First-principles data

rh-In2O3 / DFT-r2SCAN / volume per atom: 12.8 A^3/atom [experiment: volume = 12.61 Å³/atom (diffraction)]
VB2O4 (space group Cc) / r2SCAN+U / volume per atom: 9.5 A^3/atom